Computed values

* Mg2BaSb2 (I4/mmm): TPSSh calculated energy band gap 0.8 eV
* Lu2C3N6 (R32), (10-10)-plane biaxial strain: +0.75%: HISS calculated energy band gap 5.5 eV
* YKS2 (R-3m): r2SCAN meta-GGA calculated energy band gap 2.7 eV [expt.: YKS2 (R-3m): band gap = 4.01 eV (doped, band edge in photoluminescence excitation)]
* GaInNa2S4 (I-4): evGW@r2SCAN calculated energy band gap 4.4 eV
* K2I3Cl (P-1): DD-r2SCANH calculated energy band gap 3.3 eV
* ZrAu2Ga (I4/mmm): DFT (PBEsol) calculated energy band gap 0.0 eV
* Cd2HgSTe2 (C2): r2SCAN meta-GGA calculated energy band gap 0.7 eV
* HgRb4P2 (R-3m): GW (G0W0 from r2SCAN) calculated energy band gap 1.7 eV
* SrSnTe2 (R-3m): GW (G0W0 from r2SCAN) calculated energy band gap 1.8 eV
* Pt2Mo (Immm), -2% [010] uniaxial strain: HSE06 hybrid DFT calculated energy band gap 0.0 eV
* AlMg2NaTe4 (I-42m): r2SCAN+D4 calculated energy band gap 2.9 eV
* DyV2O6 (P-31m): PBEsol+SOC calculated energy band gap 0.0 eV
* V3Ge2Sn (Imm2): AM05 (remark: doubtful: it relaxed to a cell whose proportions differ from the given one's by over 8%) calculated energy band gap 0.0 eV
* SnHfSe2Te2 (C2/m), (100)-plane biaxial strain: +2%: HSE06+D3(BJ) calculated energy band gap 0.0 eV
* MgZn2CdSTe3 (Pm): GW (G0W0 from r2SCAN) calculated energy band gap 2.0 eV
* Cu3Au-type SnPt3, (111)-plane biaxial strain: -0.5%: HISS+SOC calculated energy band gap 0.0 eV
* tetrarooseveltite (BiAsO4): DFT (PBEsol) calculated energy band gap 2.9 eV
* Ga5InBSb7 (R3m): HSE12s calculated energy band gap 0.0 eV
* SnGaYZn (Pmmm): HSE06 hybrid DFT calculated energy band gap 0.0 eV
* Cu3PS4 (Pmn21), (010)-plane biaxial strain: -1.5%: B3PW91 calculated energy band gap 2.7 eV
* K5H4F (R-3m): HSE06 hybrid DFT calculated energy band gap 4.5 eV
* ZnNa4As2 (R-3m), (0001) in-plane biaxial strain of -2.4%, no out-of-plane cell relaxation: r2SCAN0 calculated energy band gap 2.2 eV
* Cu2GeS3 (Imm2): HISS (remark: doubtful) calculated energy band gap 1.0 eV [expt.: Cu2GeS3 (Cc): band gap = 1.59 eV (exciton photoluminescence)]
* AlInScN3 (P3m1), -1.5% [1-100] uniaxial strain: WC calculated energy band gap 1.6 eV